## Ni9SnGe2 (P4/mmm)
r²SCAN results
cell volume per atom: 12 Å³ per atom

## V4WCr3 (Pmmm)
r²SCAN results
cell volume per atom: 13 Å³ per atom

## K2B6H6 (Fm-3m)
r²SCAN results
cell volume per atom: 12 Å³ per atom
measured: volume = 12.33 Å³/atom (diffraction)

## AlNbO4 (Pnc2)
r²SCAN results
cell volume per atom: 10 Å³ per atom

## Ca2NiP (Amm2)
r²SCAN results
cell volume per atom: 22 Å³ per atom

## Ag2Cu2F7 (C2/m)
r2SCAN+U results
cell volume per atom: 13 Å³ per atom

## C15 ZrZn2
r²SCAN results
cell volume per atom: 17 Å³ per atom
measured: volume = 16.86 Å³/atom (diffraction)

## TiTeSe (C2/m)
r2SCAN+rVV10 results
cell volume per atom: 25 Å³ per atom

## Sr3Mn4Ge4 (I-43m)
r²SCAN results
cell volume per atom: 23 Å³ per atom

## ordered KI0.25Br0.75 (Cmmm)
r2SCAN+rVV10 results
cell volume per atom: 37 Å³ per atom

## C5H13ClN2O (P2_1)
r2SCAN+rVV10 results
cell volume per atom: 8 Å³ per atom

## Y2TaIr4Ge3 (P-4m2)
r²SCAN results
cell volume per atom: 18 Å³ per atom

## ErZnIn (P63/mmc)
r²SCAN results
cell volume per atom: 22 Å³ per atom

## CaBiGaO4 (Cmcm)
r²SCAN results
cell volume per atom: 15 Å³ per atom

## RbCuFe2Br8 (C2/m)
r2SCAN+U+rVV10 results
cell volume per atom: 31 Å³ per atom

## SrZn5Ga7 (Imm2)
r²SCAN results
cell volume per atom: 18 Å³ per atom

## Sc2Rh6B (Fm-3m)
r²SCAN results
cell volume per atom: 14 Å³ per atom

## Li3Zr4F19 (P-1)
r²SCAN results
cell volume per atom: 13 Å³ per atom
measured: volume = 13.19 Å³/atom (294 K, diffraction)

## K3AlBi2 (Ibam)
r2SCAN+rVV10 results
cell volume per atom: 39 Å³ per atom

## Eu2AsI (R-3m)
r2SCAN+rVV10 results
cell volume per atom: 32 Å³ per atom

## SrAg2GeSe4 (Pmn2_1)
r2SCAN+rVV10 results
cell volume per atom: 27 Å³ per atom

## C28H40O2 (P-1)
r2SCAN+rVV10 results
cell volume per atom: 8 Å³ per atom

## C10H12N2O6SZn (C2/c)
r2SCAN+rVV10 results
cell volume per atom: 10 Å³ per atom

## Fr5AgO2Te (P4/mmm)
r2SCAN+rVV10 results
cell volume per atom: 40 Å³ per atom

## Na3Ce2NpS6 (C2/m)
r²SCAN results
cell volume per atom: 25 Å³ per atom

## W2CrB2 (P4/mbm)
r²SCAN results
cell volume per atom: 11 Å³ per atom

## MgFeRh2C (P4/mmm)
r²SCAN results
cell volume per atom: 13 Å³ per atom

## LiYOTe (P4/nmm)
r²SCAN results
cell volume per atom: 19 Å³ per atom

## Pd7CuSb2 (I4/mmm)
r²SCAN results
cell volume per atom: 17 Å³ per atom

## ZnGa2S4 (R-3m)
r2SCAN+rVV10 results
cell volume per atom: 20 Å³ per atom

## NaThON (R-3m)
r²SCAN results
cell volume per atom: 15 Å³ per atom

## Ag2Au7 (P-62m)
r²SCAN results
cell volume per atom: 18 Å³ per atom